Simulation summary

At the r²SCAN level, Mg3Ga3Sn (P63/m, no. 176) shows a mean atomic volume of 20.1 A^3/atom.

According to r²SCAN, Sr4CaYCu4Ga2O14 (C2, no. 5) has a mean atomic volume of 12.8 A^3/atom.

Experiment gives PtSiSb (Pbca) a volume of 18.99 Å³/atom (diffraction). At the r²SCAN level, PtSiSb (Pbca) shows a mean atomic volume of 19.5 A^3/atom.

At the r2SCAN+rVV10 level, Tl3AgU2S6 (C2/m) shows a mean atomic volume of 25.5 A^3/atom.

At the r²SCAN level, BaCu5In (I-4m2, no. 119) shows a mean atomic volume of 17.2 A^3/atom.

At the r²SCAN level, Sr2GaGe (Amm2, no. 38) shows a mean atomic volume of 29.9 A^3/atom.

According to r²SCAN, NbRh2Pt6 (C2/m, no. 12) has a mean atomic volume of 15.1 A^3/atom.

According to r²SCAN, MnCrNbTe4 (Cm) has a mean atomic volume of 25.4 A^3/atom.

At the r²SCAN level, VRu2Ir (Amm2, no. 38) shows a mean atomic volume of 13.6 A^3/atom.

According to r²SCAN, Sc3CSbN (P-3m1, no. 164) has a mean atomic volume of 15.8 A^3/atom.

At the r2SCAN+rVV10 level, YSeCl (Pmmn, no. 59) shows a mean atomic volume of 28.5 A^3/atom.

According to r²SCAN, La5Au2Sb (I4/mcm) has a mean atomic volume of 30.9 A^3/atom.

At the r²SCAN level, Zr4AgAu3 (P4mm, no. 99) shows a mean atomic volume of 19.9 A^3/atom.

According to r²SCAN, Mn2IrS4 (P4122, no. 91) has a mean atomic volume of 18.4 A^3/atom.

According to r2SCAN+rVV10, RbKCrS3 (C2/c) has a mean atomic volume of 26.3 A^3/atom.

At the r2SCAN+U level, BaBi2CoO2(PO4)2 (P21/c, no. 14) shows a mean atomic volume of 13.8 A^3/atom.